| formula | space group | system | method | calculated minimum direct band gap [eV] | lab value |
|---|---|---|---|---|---|
| (11-20) ordered In0.75Al0.25P surface | P3m1 | film thickness 8.1 Å | RPBE | 2.000 | In0.75Al0.25P (alloy, P63mc): band gap 2.05 eV (nanostructure, 300 K, cathodoluminescence) |
| LaOBiTe2 | P4/nmm | - | HSE06 | 1.082 | - |
| (11-20) ZrSiC2 surface | P63mc | film thickness 8.2 Å | PBE0@PBE | 2.429 | - |
| zinc-blende CuCl | F-43m | (110) surface, 9.4 Å film | r2SCAN | 1.462 | bulk CuCl (F-43m): band gap 3.4 eV |
| ordered InSe0.75S0.25 | Pmn21 | two-dimensional (2D) nanosheet, 2 monolayers | HSE06@PBE | 1.814 | - |
| (10-10) lithium hexafluorohafnate surface | P-31m | film thickness 4.3 Å | HSE06@PBE | 9.510 | - |
| zirconium disulphide | P21/c | - | PBEsol | 0.850 | - |
| ordered MoS1.5Te0.5 | P21/m | two-dimensional (2D) nanosheet, 2 monolayers | HSE06 | 1.843 | - |
| zinc silicon nitride | R3m | - | PBE | 0.584 | - |
| (11-20) SnPbSe2 surface | R-3m | film thickness 8.5 Å | PBEsol | 0.804 | - |
| Mg2Zn3O5 | C2/m | - | PBE | 2.607 | Zn0.6Mg0.4O (alloy, wurtzite, P63mc): optical gap 4.35 eV (film, 298 K, direct-gap plot, excitonic edge, barrier layer, optical transmittance) |
| Sb2Se3 | Pnma | - | r²SCAN+D3(BJ) | 1.016 | smallest direct gap 1.17 eV (orthorhombic, 298 K) |
| (010) AlGa2As3 surface | Imm2 | film thickness 12.1 Å | HSE06@PBE | 1.980 | - |
| 3R-molybdenum(IV) selenide | R3m | - | rev-vdW-DF2 | 1.552 | MoSe2 (P63/mmc): smallest direct gap 1.47 eV (single crystal, optical absorption) |
| molybdic anhydride-II | - | two-dimensional (2D) nanosheet, 1L nanosheet | HSEsol | 3.838 | MoO3 (orthorhombic alpha-MoO3, Pnma): smallest direct gap 3.2 eV (nanostructure, diffuse reflectance spectroscopy) |
| α-germanium(II) selenide | - | two-dimensional (2D) nanosheet, 3 monolayers | PBE0@PBE | 2.049 | GeSe (Pnma): smallest direct gap 1.52 eV (nanostructure, 4 layers, diffuse reflectance) |